Ag3(NO3)2(SCN) (P-1): theory against experiment

### Volume
| source | value | notes |
|---|---|---|
| expt. | 14.09 Å³/atom | 293 K, diffraction |
| r2SCAN | 13.84 Å³/atom | calculated |

### Density
| source | value | notes |
|---|---|---|
| expt. | 4.4 g/cm³ | single crystal, X-ray density, X-ray diffraction |
| r2SCAN | 4.33 g/cm³ | calculated |